DFT results

r2SCAN predicts that a (100)-oriented surface of delta-gadolinium pyrosilicate [Pnma] has a surface energy σ of 1.01 J m-2.
In experiments on ScVO4 (I41/amd), the volume is 11.79 Å³/atom (296 K, diffraction). r²SCAN+U predicts that zircon-type ScVO4 [I41/amd] has a volume of 11.7 Å^3/atom.